Simulation summary

We ran rev-vdW-DF2 on trigonal GeSb4Te7 and found that its heat of formation is -0.12 eV per atom. In the lab, it shows a formation enthalpy of -135.32 kJ/mol (layered tetradymite-like, 298 K, silver-saturated, extrapolated from 455-505 K, EMF of galvanic cells).
We ran DFT-r2SCAN on CdCu2Se4Ti (space group I-42m) and found that its heat of formation is -0.70 eV per atom.
We ran DFT (LDA) on Ba3W2O9 (space group R-3c) and found that its heat of formation is -3.01 eV per atom.
We ran vdW-DF-cx on chalcopyrite MgN2Si and found that its heat of formation is -1.42 eV per atom.
We ran PW91 on Ni2ZrTiO6 (space group R3) (remark: doubtful: it includes the strain energy of another functional's geometry) and found that its heat of formation is -2.18 eV per atom.
We ran DFT-PBE on Pb5S2Se2Te (space group I4mm) (remark: doubtful: it includes the strain energy of another functional's geometry) and found that its heat of formation is -0.52 eV per atom.
We ran PET-MAD-S 1.6 (machine-learned potential) on Al2BInN4 (space group P3m1) and found that its heat of formation is -0.79 eV per atom.
When C2GaNb (space group P3m1) is calculated with rSCAN (remark: doubtful: it includes the strain energy of another functional's geometry), the heat of formation is 0.28 eV per atom.
When BiLi2NbO6 (space group R3) (R3 atomic arrangement with 23% mixed pairs) is calculated with SCAN (remark: doubtful: it includes the strain energy of another functional's geometry), the heat of formation is -1.86 eV per atom.
We ran rVV10 on Pb4S2SeTe (space group Pm) and found that its heat of formation is -0.55 eV per atom.
We ran MACE-MPA-0 (machine-learned potential) on C3N3Nb4Zr2 (space group P3m1) and found that its heat of formation is -0.93 eV per atom.
When Ge6Si5Sn (space group C2) is calculated with PET-MAD-S 1.6 (machine-learned potential), the heat of formation is 0.03 eV per atom.
When Ga6Gd2In2Mn (space group P4/mmm) is calculated with PBE+U, the heat of formation is -0.35 eV per atom.
We ran DFT-r2SCAN on rock salt NSc and found that its heat of formation is -2.20 eV per atom. As measured, it has a formation enthalpy of -297.9 kJ/mol (NaCl type, 298 K).
We ran DFT-PBE on MgMn5S3Se3 (space group P3m1) and found that its heat of formation is -0.60 eV per atom.
When Co4DyP2 (space group P42/mnm) is calculated with DFT-PBE, the heat of formation is -0.76 eV per atom.
We ran DFT-r2SCAN on O5TiW (space group Pmm2) and found that its heat of formation is -2.63 eV per atom.
When Fe2Ge (space group P63/mmc) is calculated with DFT-PBEsol, the heat of formation is -0.09 eV per atom.
When GaAlAsSb (space group R3m) is calculated with PBE+D3(BJ), the heat of formation is -0.21 eV per atom.
When EuSn2Zn2 (space group P4/nmm) is calculated with PBE+U, the heat of formation is -0.35 eV per atom.
When InLiO2 (space group P4/mmm) (P4/mmm starting geometry) is calculated with DFT-r2SCAN, the heat of formation is -1.59 eV per atom.
When O4ScTa (space group P-4m2) is calculated with DFT-r2SCAN, the heat of formation is -3.36 eV per atom.
We ran DFT-PBE on B6Co20FeRe2 (space group Fm-3m) and found that its heat of formation is -0.20 eV per atom.
When stannite Cu2S4SnZn is calculated with DFT (LDA), the heat of formation is -0.52 eV per atom. Measurements on Cu2S4SnZn (I-4) find a formation enthalpy of -467.6 kJ/mol.
When AsSe (space group Fm-3m) is calculated with DFT-PBEsol, the heat of formation is 0.06 eV per atom. Experimentally, As4Se4 (monoclinic, P21/c) has a formation enthalpy of -154 kJ/mol, or -0.2 eV/atom (298.15 K).
When As2CdTi (space group R3m) is calculated with DFT-PBEsol, the heat of formation is -0.12 eV per atom.
When BaSSe (space group Cc) is calculated with DFT-r2SCAN, the heat of formation is -1.65 eV per atom.
We ran DFT-PBEsol on Ga3InO6 (space group R3) (remark: doubtful: it includes the strain energy of another functional's geometry) and found that its heat of formation is -1.83 eV per atom.
We ran SevenNet-0 (machine-learned potential) on Al2LaO12Sc5 (space group Cm) and found that its heat of formation is -3.36 eV per atom.
When AlNaOSe (space group Pmm2) is calculated with PBE+D3(BJ), the heat of formation is -1.25 eV per atom.
We ran DFT-r2SCAN on O4SiSn (space group I-4) (remark: doubtful: it includes the strain energy of another functional's geometry) and found that its heat of formation is -2.25 eV per atom.
We ran PET-MAD-S 1.6 (machine-learned potential) on Ru3Pt (space group Imm2) and found that its heat of formation is 0.04 eV per atom.